PBE0@PBE gives SiO2 (010) (Cc) (13.2 Å film) a theoretical band gap of 4.30 eV. Experimentally, bulk SiO2 (α-quartz, P3121) has a band gap of 8.9 eV.
PW91 gives Ruddlesden-Popper SnBa2O4 (001) (19.8 Å film) a CBM depth below vacuum of 1.17 eV.
PET-OMAD-S (machine-learned potential) gives a neutral silicon-site vacancy (site 1 of 3) in ordered Ge0.125Si0.875 (R3) (32-atom cell, Ge-rich) an energy of formation of 1.52 eV.
GGA-PBEsol predicts that ordered Hf0.5Zr0.5 (11-20) (P-6m2) (7.9 Å film) has a WF of 3.18 eV.
GGA-PBE predicts that a neutral aluminum-on-indium antisite defect in AlIn2As3 (I-4m2) (30-atom cell) has a mean outward relaxation of the nearest neighbours around the defect of -0.149 Å and a largest displacement of a host atom of 0.154 Å.
PBE0@PBE predicts that MgCd2Te3 (Imm2) has a theoretical widest DOS gap near the Fermi level EF of 2.810 eV and a theoretical energy gap between occupied and unoccupied states of 2.810 eV.
GGA-PBEsol predicts that Al2Ga2PdGe (11-20) (R3m) (6.4 Å film) has a specific surface energy of 0.94 J m-2.
LDA predicts that PtSnS4 (110) (Imma) (5.1 Å film) has an ionization potential of 5.83 eV.
r2SCAN+D3(BJ)-ATM predicts that a neutral strontium-site vacancy in orthorhombic HfSrO3 (Pnma) (40-atom cell, from the pure elements) (remark: doubtful: it includes the strain energy of another functional's geometry) has an energy of formation of 9.99 eV.
GGA-PBEsol predicts that AgP2 (001) (P2_1/c) (10.7 Å film) has an ionization potential of 5.15 eV.
PBE0 predicts that N substituting for O (next to 1 W) in WMoO6 (P4cc) (1 in 24) has a theoretical widest DOS gap near the Fermi level EF of 1.220 eV, a theoretical energy gap between occupied and unoccupied states of 0.000 eV, a net spin magnetic moment per cell of 1 μB and a highest spin moment of any atom of 0.644 μB.
GGA-PBEsol gives WTa (100) (Cmmm) (6.5 Å film) a theoretical band gap of 0.00 eV.
GGA-PBE predicts that CoFeN (100) (Pmn2_1) (4.2 Å film) has a N(E) within ~0.2 eV of EF of 1.142 states/eV per atom, a DOS spin polarization near EF of -47.55 % and a highest spin moment of any atom of 2.312 μB.
MACE-MPA-0 (machine-learned potential) predicts that phosphorus incorporated on the selenium sublattice (site 2 of 2) in Zn2Cd2Se3Te (Pmm2) (1 in 12) has a substitution energy E_sub of 1.12 eV.
GGA-PBE gives NbTa2N3 (10-10) (P-62m) (17.7 Å film) a N(E) within ~0.2 eV of EF of 0.302 states/eV per atom.
GGA-PBE predicts that Cu3Pt (110) (Pmmm) (8.7 Å film) has a specific surface energy of 1.35 J m-2.
HSE06@PBE gives rock-salt PbSe (110) (Fm-3m) (8.7 Å film) a theoretical Eg^dir of 1.566 eV. Measurements on bulk PbSe (rocksalt, Fm-3m) find a smallest direct gap of 0.29 eV (300 K).
LDA (VWN) predicts that a sheet of skippenite (Bi2Se2Te) (R-3m) (2 layers) has a theoretical band gap of 0.62 eV. In experiments on bulk Bi2Se2Te (alloy, R-3m), the band gap is 0.25 eV (ARPES at 10-80 K).
GGA-PBEsol gives a thin film exposing the (100) face of Ga5W2 (about 14 Å thick, with Al for the outermost Ga) a WF of 4.56 eV.
GGA-PBE gives ordered In0.5Ga0.5Bi (P3m1) a mean atomic volume of 36.7 Å³/atom.
RPBE predicts that NiCoGe2 (010) (Pmn2_1) (21.3 Å film) has a N(E) within ~0.2 eV of EF of 0.615 states/eV per atom.
PET-OMat-S (machine-learned potential) gives NiFeB2 (010) (Amm2) (7.1 Å film) a specific surface energy of 2.85 J m-2.
r²SCAN gives TaNbW2O8 (Cmm2) a N(E) within ~0.4 eV of EF of 0.338 states/eV per atom and a ΔH_mix relative to NbWO4 (P-421m) and TaWO4 (P-421m) of -1.949 meV/atom.
HSE06@PBE predicts that ordered Ge0.5Si0.5O2 (110) (C222_1) (15.2 Å film) has a theoretical band gap of 6.01 eV.
GGA-PBEsol predicts that gold incorporated on the zinc sublattice in ordered Mg0.5Zn0.5O (R-3m) (under -1.5% of biaxial strain in the (0001) plane ({111} on the underlying cubic axes), 25% Au) has a c-axis lattice parameter of 15.46 Å, an avg. dopant–NN distance (6 neighbors) of 2.275 Å and a volume change per atom of 4.421 %.
vdW-DF2 gives a 2D sheet of PdS2 a CBM depth below vacuum of 4.51 eV.
TPSS predicts that η-Sn4Au (Ccce) (remark: doubtful: it includes the strain energy of another functional's geometry) has a heat of formation of -0.13 eV/atom. As measured, Sn4Au (Aea2) has a formation enthalpy of -39.5 kJ/mol (solution calorimetry).
GGA-PBE gives aluminum incorporated on the silicon sublattice in Co2Si (Pnma) (1 in 8) a N(E) within ~0.4 eV of EF of 0.997 states/eV per atom, a DOS spin polarization near EF of -11.58 %, a net spin magnetic moment per cell of 5.778 μB and a highest spin moment of any atom of 0.577 μB.
LDA predicts that copper incorporated on the lithium sublattice in GaLiAu (F-43m) (25% Cu) has a N(E) within ~0.4 eV of EF of 0.400 states/eV per atom.
GGA-PBE gives Ni2Co2V4Si3Ge (Fmm2) a crystal density of 6.036 g cm⁻³, an average nearest-neighbor distance of 2.340 Å, a cell length a of 7.735 Å, a cell length b of 7.738 Å, a c-axis lattice parameter of 10.96 Å and an average nearest-neighbor distance around Si (CN = 4) of 2.356 Å.
GGA-PBEsol predicts that a neutral silicon-on-germanium antisite defect in V2Hf2GeSi (P4mm) (24-atom cell) has a N(E) within ~0.4 eV of EF of 0.467 states/eV per atom.
SevenNet-0 (machine-learned potential) predicts that AgCoSi4 (11-20) (R-3m) (7.6 Å film) has a specific surface energy of 0.74 J m-2.